Simulation summary

HSE gives the (110) surface of CoNiCuAl3 (P4mm) (6.1 Å film) (remark: doubtful) a largest spin moment on one atom of 1.594 μB. r2SCAN+D3(BJ) gives the strontium calcium ruthenium oxide Sr₃CaRu₂O₉ (P2₁/c, No. 14) (remark: not the ground state) a largest spin moment on one atom of 1.692 μB. In the lab, it shows an ordered moment of 1.77 μB (for Ru, 1.5 K, neutron powder diffraction). r2SCAN+rVV10 gives wurtz-stannite Cu₂FeSiS₄ a largest spin moment on one atom of 3.299 μB. In the lab, Cu2FeSiS4 (Pmn21) shows an ordered moment of 2.9 μB (for Fe, 2 K, neutron powder diffraction). HISS predicts that Tl2RuCl2Br4 (C2/m) has a largest spin moment on one atom of 1.630 μB. GGA-PBEsol predicts that the neutral Mo self-interstitial in W₃MoS₂Se₆ (P-6m2, No. 187) (36 atoms per supercell) has a largest spin moment on one atom of 0.000 μB. r²SCAN predicts that a neutral In vacancy (site 4 of 4) in In4GaAs5 (Cm) (30-atom cell) has a largest spin moment on one atom of 0.255 μB. LDA gives B1 CrN (remark: not the ground state; doubtful: the result may owe much to the strain of another method's geometry) a largest spin moment on one atom of 2.001 μB. Measurements on it find an ordered moment of 2.4 μB (for Cr, in the orthorhombic phase below the Néel point, by neutron diffraction). HISS gives Re substituting for Zr in ZrO2 (Pca21) (1 in 8) (remark: doubtful: differences from other cells or methods may come from unequal k-meshes, smearings or other settings) a largest spin moment on one atom of 1.803 μB. WC predicts that the vanadium oxide V₅O₁₂ (P1, No. 1) has a largest spin moment on one atom of 0.756 μB. r2SCAN+D3(BJ) gives Bi substituting for Ge in ZnGeO3 (Pnma) (1 in 8) a largest spin moment on one atom of 0.149 μB. HISS gives the barium uranium cobalt oxide Ba₂UCoO₆ (Fm-3m, No. 225) a largest spin moment on one atom of 2.650 μB. r²SCAN gives N on the O site (site 8 of 8) in tantalum niobium oxide Ta₃NbO₁₀ (Cm, No. 8) (doped with 10% nitrogen) (remark: doubtful) a largest spin moment on one atom of 0.541 μB. r2SCAN+D3(BJ)-ATM gives a neutral P vacancy (site 6 of 6) in gallium aluminum phosphide Ga₃Al₅P₈ (Amm2, No. 38) (32 atoms per supercell) a largest spin moment on one atom of 0.075 μB. HSE gives La4Ni3O8 (I4/mmm) a largest spin moment on one atom of 0.800 μB. GGA-PBEsol predicts that the (001) facet of calcium rhodium fluoride Ca₂RhF₈ (C2/m, No. 12) (d_slab = 8.5 Å) has a largest spin moment on one atom of 0.567 μB. BEEF-vdW predicts that the rubidium cadmium nickel fluoride Rb₂CdNiF₆ (Fm-3m, No. 225) (remark: not the ground state) has a largest spin moment on one atom of 1.688 μB.